First-principles data

Pt2SSe3, neutral Pt-on-Se antisite (site 1 of 2) in a sheet, 24-atom cell by HSE (remark: doubtful) => ionization potential 6.3 eV
SrNbNO2 (I4cm), (100) surface, 11.1 Å film by GGA-PBEsol => ionization potential 4.9 eV
In1 N3 Sc1 Y1 (Pmmn), (010)-oriented surface, slab thickness = 11.8 Å by HISS => ionization potential 4.6 eV
Cu2 S3 Sn1 (Cmc2_1), (100)-oriented surface, slab thickness = 17.0 Å by GGA-PBEsol => ionization potential 4.8 eV [measured: Cu2 S3 Sn1 (Cc): ionisation energy = 5.18 eV (powder, photoemission yield spectroscopy)]
S1 Sb2 Te2, neutral sulfur vacancy defect (3-fold site) in a sheet, supercell size: 40 atoms by r²SCAN (remark: doubtful: the cells may differ in a second way, such as a distortion that only some of them made, so their differences needn't come from the stated change) => ionization potential 5.3 eV
SnO2, sheet by r2SCAN+D3(BJ) => ionization potential 8.7 eV
Mg2CdZnO4 (I-42m), (100) surface, 9.4 Å film by r2SCAN+D3(BJ)-ATM => ionization potential 6.2 eV
Cl6 K2 S1 (C2/m), (001)-oriented surface, slab thickness = 11.1 Å by r²SCAN => ionization potential 6.6 eV
Ga1 In2 N1 Sb2 (P3m1), (11-20)-oriented surface, slab thickness = 6.2 Å by r²SCAN => ionization potential 4.8 eV
Cu1 O2 Rb1 (Cmcm), (100)-oriented surface, slab thickness = 12.1 Å by HSE => ionization potential 4.8 eV
Ag2 Hg1 Se3 Si1 Te1 (Cm), (010)-oriented surface, slab thickness = 16.7 Å by mBEEF => ionization potential 5.9 eV
Mg2 S1 Se4 Zn3 (Cm), (010)-oriented surface, slab thickness = 6.0 Å by r²SCAN => ionization potential 6.1 eV
Ag2 Ge1 S1 Se2 (Cmc2_1), (100)-oriented surface, slab thickness = 12.1 Å by GGA-PBEsol => ionization potential 5.3 eV
Cu2 Ge1 Se3 (Cmc2_1), (100)-oriented surface, slab thickness = 17.5 Å by GGA-PBEsol => ionization potential 4.6 eV
BiSeI (Pnma), (010) surface, 8.5 Å film by r2SCAN+D3(BJ) => ionization potential 6.1 eV [measured: BiSeI (Pnma): ionisation energy = 6.3 eV (approximate, BiOI contamination on sample surface)]
ScAgSe2 (P212121), (100) surface, 9.9 Å film by r²SCAN => ionization potential 5.5 eV